Simulation summary

compound, symmetry, case, method, average volume per atom [Å³/atom], measured
Ga2In2PSb3, No. 38, +1.6% isotropic strain within the (001) plane, PET-OMat-S (machine-learned potential), 31, -
příbramite (CuSbSe2), No. 62, -, PET-OMAD-S+D3(BJ) (machine-learned potential), 22, -
H2TeO4, No. 19, -0.75% isotropic strain within the (001) plane, rev-vdW-DF2, 11, -
Al2Ni7Ge2, No. 187, -, AM05, 12, -
Ti5PbBa4O15, No. 123, -, DFT (PBE), 13, -
anti-CdCl2-type Cs2O, R-3m, -1.2% biaxial strain in the (0001) plane, DFT (PBE), 37, unstrained Cs2O (R-3m): volume = 33.10 Å³/atom (diffraction)
Cu3NaO2, No. 166, -, DFT (PBE), 15, -
Hf2SSe2Te, No. 156, P = 1.5 GPa, PBE+D3(BJ), 24, -
2H-GaCuO2, No. 194, +1% isotropic strain within the (0001) plane, r²SCAN+D3(BJ), 11, unstrained GaCuO2 (R-3m): volume = 11.32 Å³/atom (diffraction)
Sn2TiS3Se3, No. 156, +0.8% isotropic strain within the (0001) plane, PBE+D3(BJ), 23, -
In4PAs3, R3m, -1.2% uniaxial strain along [11-20], GFN1-xTB (tight binding), 28, -
Ni16Y4B3C, No. 187, -, DFT (PBE), 12, -
AsAlO3, No. 160, -, PBEsol+D3(BJ), 11, -
CoBe12, No. 139, -1.5% isotropic strain within the (001) plane, PET-OMat-S (machine-learned potential), 8, -
SiO2, Ama2, -2% biaxial strain in the (100) plane, non-SCC DFTB (tight binding), 14, unstrained SiO2 (P3121): volume = 12.58 Å³/atom (diffraction)
Co4Mn3, No. 166, -1% isotropic strain within the (0001) plane, PET-OMat-S (machine-learned potential), 10, -
Li2NbSe2, P-4m2, P-4m2 order with 33% unlike pairs, r2SCAN meta-GGA, 20, -
ZrHfBa2O6, No. 123, -, r2SCAN meta-GGA, 15, -
BiOBr, Pnma, +0.75% biaxial strain in the (001) plane, r2SCAN meta-GGA, 23, unstrained BiOBr (P4/nmm): volume = 20.64 Å³/atom (diffraction)
Ga3InSe3S, No. 156, -0.8% isotropic strain within the (0001) plane, DFT-LDA, 24, -
MoRb2O4, No. 227, -, PET-OMAD-S (machine-learned potential), 19, MoRb2O4 (C2/m): volume = 20.24 Å³/atom (diffraction)
CdSnO3, R32, -, DFT (PBEsol), 13, -
ZrSrSe3, No. 194, P = 1 GPa, DFT (PBEsol), 26, -
Ti2SiO6, C2, -1% uniaxial strain along [001], rigid-ion Morse (force field), 16, -